First-principles data

As measured, Sc (P63/mmc) has a volume of 25.00 Å³/atom (diffraction). With PBE, we obtain for hcp Sc (P63/mmc, hexagonal) a volume of 24.6 Å^3/atom.
Calculations on SnSiC2 (P3m1) with PBE+D3(BJ) yield a CBM effective mass of 0.33 m0.
Calculations on the Ti-Co-Ni compound TiCo2Ni (P4/mmm, tetragonal) ((100) plane strained biaxially by +1.6%, remaining dimensions unchanged) with r2SCAN (remark: doubtful) yield a magnetic moment of 0.45 μ_B/atom.
Calculations on Ta2SiC (P4/mmm, tetragonal) with r2SCAN yield a calculated energy band gap of 0.00 eV.
Calculations on the Ru-Ir-Ni-Al compound RuIrNiAl3 (P4mm, tetragonal) with LDA yield an electronic density of states near the Fermi level (within about 0.2 eV) of 0.281 states/eV per atom.
With PET-OMat-S (machine-learned potential), we obtain for the Ti-Ni-Al compound TiNi15Al4 (P4/mmm, tetragonal) a volume of 11.3 Å^3/atom.
With LDA, we obtain for the Ni-Cu-Mg compound NiCuMg (P3m1, trigonal) an electronic density of states near the Fermi level (within about 0.2 eV) of 0.610 states/eV per atom.
Calculations on AuI (gold iodide) (P42/ncm, tetragonal) with vdW-DF-C09 (remark: without LO-TO splitting) yield a highest-frequency Γ mode without LO–TO splitting of 209 cm^-1.
With PBEsol, we obtain for Cd3SeTe2 (I-4m2) an a-axis length of 4.507 Å, a c-axis lattice parameter of 18.98 Å, a crystal density of 5.782 g/cm3, a mean nearest-neighbour distance of 2.734 Å, a smallest first-neighbour distance of selenium of 2.670 Å and a distance from selenium to the furthest atom in its first coordination sphere of 2.670 Å.
Calculations on ordered InTe0.5Se0.5 (Cm, monoclinic) with PBE0@PBE yield a calculated direct gap Eg,dir of 1.294 eV.
As measured, AlP (F-43m) has a bulk modulus of 95 GPa. Calculations on zinc-blende AlP with PET-OMat-S+D3(BJ) (machine-learned potential) yield a compression modulus of 88 GPa.
Calculations on Mn2NiCo (Pmm2) with LDA yield an electronic density of states near the Fermi level (within about 0.2 eV) of 1.449 states/eV per atom, a ⟨vF⟩ of 2.091 10⁵ m/s, a near-EF spin polarization of 0.57 % and a largest local magnetic moment (spin contribution) of 0.107 μ_B.
Calculations on Cu2GaAlO4 (P2/m) with PBE yield a volume of 10.9 Å^3/atom.
Calculations on RbTlBi2O4 (rubidium thallium bismuth oxide) (C2, monoclinic) (+2% axial strain along [100] at fixed cross-section) with HSE06@PBE yield a calculated energy band gap of 3.14 eV.
Calculations on the Li-Ca-Zn-Cd compound Li2Ca4ZnCd (R-3m, rhombohedral) with PBE yield a lowest zone-centre optic mode frequency (negative when imaginary) of 62.89 cm^-1.
Calculations on SnSiO4 (C2/m) (-1% biaxial strain in the (100) plane) with PBEsol yield a CBM effective mass of 0.56 m0.
With r2SCAN, we obtain for zinc-blende Si0.5Ge0.5 (F-43m, cubic) a ΔE relative to R3 of -185.2 meV/atom.
Measurements on unstrained Si3N4 (P63/m) find a volume of 10.39 Å³/atom (150 K, diffraction). With r2SCAN, we obtain for β-Si3N4 (under uniaxial strain of -1% in the [1-100] direction) a volume of 10.3 Å^3/atom.
Calculations on the Ag-Zn-Sn compound AgZn2Sn (F-43m, cubic) with PBEsol yield a formation energy of 0.17 eV atom⁻¹.
Calculations on MnTaS4 (P-6m2) (at 0.5 GPa) with rev-vdW-DF2 yield an a-axis length of 3.213 Å, a c-axis lattice parameter of 11.74 Å, a crystal density of 5.762 g/cm3, a mean nearest-neighbour distance of 2.379 Å and an average distance from the Mn site to its 6 nearest neighbors of 2.306 Å.
With PBE, we obtain for InGaAl2O6 (indium gallium aluminum oxide) (Cm, monoclinic) a calculated direct gap Eg,dir of 2.752 eV.
With PBEsol, we obtain for the Mg-Y-Ni-Ag compound MgY2NiAg (Cmmm, orthorhombic) ((100) biaxial strain, ε = +3%) an energy difference ΔE with respect to the unstrained lattice of 13.28 meV/atom and an average in-plane stress (tensile positive) of 3.054 GPa.
Calculations on CsCl-type LaHg (Pm-3m, cubic) with PBE+rVV10L (remark: without LO-TO splitting) yield a highest-frequency Γ mode without LO–TO splitting of 76 cm^-1.
With PBEsol, we obtain for rutile NiF2 (P42/mnm) (remark: doubtful; without LO-TO splitting) a highest-frequency Γ mode without LO–TO splitting of 434 cm^-1.